Calculated properties

- cubic BaSi2, substitutional Ge impurity at the Si site, on 1 of 32 sublattice sites: DFT (PBEsol) calculated gap between filled and empty levels 0.000 eV
- Sc6Si2C (space group Fm-3m), (111) surface, 20.0 Å film: HSE12s density of states within about 0.2 eV of the Fermi level 0.807 states/eV per atom
- Ca4PdAg (space group No. 124), substitutional Zn impurity at the Pd site, on 1 of 4 sublattice sites: DFT (PBEsol) substitution energy 1.08 eV
- AlGa2B3N6 (space group No. 157): DFT (PBEsol) bulk modulus 248 GPa
- K2Hg2AsSb (space group P3m1), (11-20) surface, 4.7 Å film: DFT (r2SCAN) surface energy 0.31 J/m²
- VMn2Ga (space group No. 225): DFT (LDA) (remark: doubtful) density of states within about 0.2 eV of the Fermi level 0.930 states/eV per atom, mean Fermi velocity 1.658 10⁵ m/s, spin polarisation near the Fermi level -86.34 %, largest spin moment on one atom 1.448 μB [measured: ordered moment = 1.28 μB (for Mn, with roughly 8% anti-site disorder, at 6 K, by neutron diffraction)]
- Mg3AlB8 (space group P6/mmm), neutral B-on-Al antisite, 48-atom cell, from the pure elements: PBEsol+D3 (remark: doubtful: it includes the strain energy of another functional's geometry) defect formation energy 3.20 eV
- Ti3InN (space group No. 166): DFT (PBEsol) lattice constant a 5.884 Å, lattice constant c 7.148 Å
- AgCu2Al (space group No. 99), (110) face, d_slab = 4.3 Å: r2SCAN+D3(BJ)+SOC work function 4.61 eV
- ZrRhCuSi2 (space group I-4m2), (100) surface, 5.6 Å film: SG4 (remark: doubtful: it includes the strain energy of another functional's geometry) surface energy 2.44 J/m²
- CsMgTlCl6 (space group No. 149), (11-20) face, d_slab = 9.9 Å: HLE16 ionization potential 8.47 eV
- Sn3Se4, substitutional Bi impurity at the Sn site (site 1 of 2) in a sheet, on 1 of 12 sublattice sites: DFT (LDA) (remark: doubtful: the cells may differ in a second way, such as a distortion that only some of them made, so their differences needn't come from the stated change) density of states within about 0.4 eV of the Fermi level 0.454 states/eV per atom
- Mg2LaCo9 (space group No. 166), substitutional Fe impurity at the Co site (6-fold site), 11.1% Fe substitution: DFT (r2SCAN) density of states within about 0.4 eV of the Fermi level 0.895 states/eV per atom, spin polarisation near the Fermi level -68.19 %, net spin moment of the cell 14.5 μB, largest spin moment on one atom 2.659 μB
- BeTl2GeTe4 (space group No. 121), (001) face, d_slab = 6.5 Å: HSEsol calculated band gap 0.72 eV
- γ-TeO2 (space group P212121), (100) surface, 6.4 Å film: hybrid DFT (HSE06) mean distance to the nearest neighbour 1.861 Å, distance between the film's outermost nuclei 7.096 Å, shortest distance between two atoms 1.784 Å
- AuAsO4 (space group No. 82): hybrid DFT (HSE06) elastic constant C44 28.67 GPa, Poisson's ratio (Hill average) 0.222, longitudinal speed of sound in a polycrystal 3.921 km/s, transverse speed of sound in a polycrystal 2.344 km/s, elastic Debye temperature 321.3 K
- MgSc2Co (space group P4/mmm): DFT (PBEsol) (remark: doubtful) mean Fermi velocity 3.496 10⁵ m/s
- Ir7Pt (space group Fm-3m), neutral Ir vacancy (next to 10 Ir and 2 Pt), 32-atom cell, Ir-rich: r2SCAN+SOC defect formation energy 1.19 eV
- YPt4Ge (space group No. 51): DFT (PBEsol) volume 17.0 Å³ per atom
- Sr2ZnAsSb (space group No. 36): DFT (PBEsol) elastic Debye temperature 245.8 K
- TaMoB (space group Cmcm), (001) surface, 7.9 Å film: r2SCAN+rVV10+SOC surface energy 4.04 J/m²
- In2Ga2N3As (space group No. 156), (11-20) face, d_slab = 7.1 Å: DFT (r2SCAN) surface energy 0.77 J/m²
- Na2LiCoH6 (space group No. 164), (11-20) face, d_slab = 5.0 Å: DFT (r2SCAN) electron affinity 1.84 eV
- CaGaBSnO6 (space group R3): DFT (LDA) (remark: doubtful: the cell and its end members may not have kept one structure) energy of mixing from CaB2SnO6 and CaGa2SnO6 in the R-3 structure 138.9 meV/atom